With DFT (PBEsol), we obtain for Al2Ni3Ti (space group P4/mmm) a volume of 12 Å³/atom.

Calculations on CaCl2 (calcium chloride) (space group R-3m) with vdW-DF3-opt1 yield a volume of 27 Å³/atom. In experiments on CaCl2 (Pnnm), the volume is 28.09 Å³/atom (diffraction).

Calculations on Al3RhRu3Ta (space group Amm2) with DFT (r2SCAN) yield a volume of 14 Å³/atom.

Calculations on InAs (indium(III) arsenide) (space group I4/m) with HISS yield a volume of 23 Å³/atom. In the lab, InAs (F-43m) shows a volume of 27.79 Å³/atom (diffraction).

With PET-OMat-S (machine-learned potential), we obtain for InGeTe2 (space group R-3m) (-0.5% uniaxial strain along [1-100]) a volume of 29 Å³/atom.

With vdW-DF-cx, we obtain for Li2NaP (space group Fm-3m) a volume of 16 Å³/atom.

Calculations on Y2ZnIn (space group P4/mmm) (+1.2% uniaxial strain along [001]) with MACE-MPA-0 (machine-learned potential) yield a volume of 25 Å³/atom.

With PET-OMat-S (machine-learned potential), we obtain for Sn6STe5 (space group P-3m1) (pressure: 2 GPa) a volume of 30 Å³/atom.

Calculations on Zr2TaSe6 (space group P-3m1) with rVV10 yield a volume of 25 Å³/atom.

With hybrid DFT (HSE06), we obtain for Ga2Mg2Ca (space group I4/mmm) a volume of 23 Å³/atom.

With DFT (PBEsol), we obtain for ScAlN2 (space group Pmc21) a volume of 12 Å³/atom.

Calculations on AlB5N6 (space group R3) with GAM yield a volume of 7 Å³/atom.

With EAM (force field), we obtain for Cu8NiCo3 (space group P-3m1) a volume of 12 Å³/atom.

With TM, we obtain for Hg2Pb3SeTe4 (space group R-3m) a volume of 30 Å³/atom.

With DFT (PBEsol), we obtain for IrN2 (space group P21/c) (-1.2% uniaxial strain along [010]) a volume of 9 Å³/atom.

With SG4, we obtain for La3Sb2Te (space group P-3m1) a volume of 33 Å³/atom.